DFT results

At the r2SCAN+U level, AgNi$_2$TeO$_6$ (P1) shows a magnetic moment of 0.10 μB per atom.
At the r2SCAN+rVV10 shifted to the HSE06 gap level, KPuCl6 (C2/m) shows a theoretical onset above band gap of 0.01 eV, an onset of direct absorption at 10 per μm of 2.40 eV, a direct absorption at 589 nm of 2.9 per μm and an efficiency of an ideal solar cell 0.5 μm thick by direct absorption of 26.1 %.
At the r²SCAN level, Mg$_4$Zn (I4/m) shows a quadrupole coupling size (Zn) of 0.325 MHz and a highest NQR line (Zn) of 0.097 MHz.
According to r2SCAN shifted to the HSE06 gap+SOC, BiAsO4 (I41/amd) has a refractive index at long wavelengths of 2.10, an electronic permittivity of 4.42, a refractive index at 589 nm of 2.17, a birefringence at long wavelengths of 0.087, a birefringence at 589 nm of 0.085 and a Abbe number of 21. In experiments on BiAsO4 (β, I41/a), the refractive index is 2.2 (at 589 nm, only one index listed).
According to r2SCAN+rVV10, Fr$_3$AuSe$_2$ (R-3c) has an energy above hull of 0.0 meV/atom, a density of 6.28 g/cm³ and a formation energy with spin-orbit coupling of -1.057 eV/atom.
At the r2SCAN+rVV10 level, Sn(OH)Br (C2/m) shows a volume of 18.4 Å³ per atom.
At the r²SCAN level, Na$_3$Tl(PO$_4$)$_2$ (C2/m) shows an electron mass (along b) of 0.56 m_e, an electron mass (at 8° from the normal to the bc plane) of 0.93 m_e and an electron mass (at 8° from c) of 1.1 m_e.
At the r2SCAN+rVV10 level, AgSn3Se4 (I4/mmm) shows a colour CIELAB (L*) of 78, a colour CIELAB (a*) of 3, a colour CIELAB (b*) of -6 and a colour CIELAB (C*) of 7.
At the r²SCAN level, dysprosium tungstate (C2/c) (remark: 4f levels left out) shows an energy above hull of 0.0 meV/atom, a density of 7.78 g/cm³ and a formation energy with spin-orbit coupling of -2.860 eV/atom. When it is measured, the density is 7.69 g/cm³ and the formation enthalpy is -4636 kJ/mol (298 K).
According to r²SCAN, LaAu$_2$Ge$_2$ (P4/nmm) has a mean Bader charge (La) of 1.65 e, a mean Bader charge (Au) of -0.90 e and a mean Bader charge (Ge) of 0.08 e.
At the r2SCAN+U level, Li$_2$TlCoO$_4$ (I-42m) shows a nearest neighbours (Co–O) of 1.86 Å, a nearest neighbours (Li–O) of 1.97 Å and a nearest neighbours (Tl–O) of 2.17 Å.
At the r²SCAN level, CrB-type HfAl (Cmcm) shows a formation energy of -0.45 eV per atom. Measurements on HfAl (Cmcm) find a formation enthalpy of -79.79 kJ/mol (direct synthesis calorimetry).
At the r²SCAN level, olivine-type NaHoGeO$_4$ shows an electron density of states mass of 0.44 m_e, an effective density of conduction states at 300 K of 7.3e+18 per cm³, a distance to the next conduction band of 1.19 eV, a hole mass of 3.3 m_e, a hole density of states mass of 6.7 m_e and an effective density of valence states at 300 K of 4.3e+20 per cm³.
According to r²SCAN, BaNi$_3$Cu$_2$ (P6/mmm) has a quadrupole coupling size (Ni) of 10.2 MHz, a highest NQR line (Ni) of 5.50 MHz, a field gradient Vzz (Cu) of -6.38 ×10²¹ V/m², a field gradient's asymmetry (Cu) of 0.00, a quadrupole coupling size (Cu) of 33.9 MHz and a highest NQR line (Cu) of 17.0 MHz.
At the r2SCAN+U level, MgNiCo$_2$O$_6$ (P-1) shows an electron mass (at 7° from a) of 5.7 m_e, an electron mass (at 16° from [011]) of 11 m_e and an electron mass (at 17° from [01−1]) of 22 m_e.
At the r²SCAN level, SrZnGa3 (I4mm) shows a resistivity times mean free path along worst axis of 22.5 ×10⁻¹⁶ Ω m².